HfO2 (P42/nmc)
functional: HSE06@PBE
calculated bandgap: 6.46 eV
measured: HfO2 (phase not stated): band gap = 5.8 eV

Ba2InSbTe5 (Cmc21)
functional: WC
hole effective mass mh* harmonically averaged over directions: 0.381 m_e

Sn3Ge4Si3 (R3m)
functional: PET-OMat-S (machine-learned potential)
frequency of the lowest Γ-point optical mode (negative values denote imaginary frequencies): 38.12 cm⁻¹

FeNiB2 (#31), +6.75% shear strain between [001] and [010]
functional: PBE
mean nearest-neighbour distance: 1.955 Å
shortest bond length from B to its first coordination sphere: 1.833 Å
longest B–neighbour distance in the first coordination sphere: 2.237 Å

YGa2N3 (#156)
functional: PBE
ρ: 5.375 g cm⁻³
mean nearest-neighbour distance: 2.012 Å
unit-cell edge length a: 3.409 Å
unit-cell parameter c: 16.60 Å
average Y-site bond length (4 nearest neighbors): 2.198 Å

MgZn4O5 (#160), +1% biaxial strain in the (0001) plane
functional: PBEsol
cell volume per atom: 11.9 Å³/atom

MgSnO2 (#74), +1% uniaxial strain along [010]
functional: PBE+D3(BJ)
cell volume per atom: 16.5 Å³/atom

AuPb2Sn2 (#37)
functional: r2SCAN
DOS within ~0.2 eV of EF: 0.491 states/eV per atom

wurtzite BP (#186)
functional: r2SCAN
cell volume per atom: 11.7 Å³/atom
measured: BP (F-43m): volume = 11.77 Å³/atom (diffraction)

HfSiC2 (#156)
functional: PBE
formation energy: -0.11 eV per atom

TiSiO4 (Pmma), +1.5% biaxial strain in the (001) plane
functional: rigid-ion Morse (force field)
energy relative to the unstrained structure: 2.556 meV per atom
average of the two in-plane principal stresses (tension taken as positive): 1.363 GPa

HfZr4O10 (#87)
functional: PBE
frequency of the lowest Γ-point optical mode (negative values denote imaginary frequencies): 102.3 cm⁻¹

TeMoO6, free-standing 2D crystal, on the lattice of WMoO6
functional: LDA
calculated bandgap: 0.00 eV

α-LiH2N (I-4), -1.5% biaxial strain in the (110) plane
functional: r2SCAN
remark: without LO-TO splitting
highest Γ-point phonon frequency: 3515 cm⁻¹
measured: unstrained LiH2N (I-4): highest zone-centre phonon = 3310 cm⁻¹ (powder, FT-IR transmission)

WSeTe, free-standing 2D crystal, +2.25% uniaxial strain along a shortest lattice vector
functional: CHGNet 0.3.0 (machine-learned potential)
energy relative to the unstrained structure: 2.763 meV per atom
in-plane uniaxial stress (+ tensile, − compressive): 1.047 N/m

AgBr (F-43m), +1% biaxial strain in the (001) plane
functional: GW (G0W0@PBE)
calculated bandgap: 2.39 eV
measured: unstrained AgBr (Fm-3m): band gap = 2.71 eV (single crystal, indirect, cryogenic temperature)